First-principles data

Task: estimate the EAM (force field) result for B2 NiAl in Pm3̄m, #221 (-2% uniaxial strain along [111]).
Answer: volume per atom 13.2 A^3/atom
Experiment gives unstrained NiAl (Pm-3m) a volume of 11.96 Å³/atom (diffraction).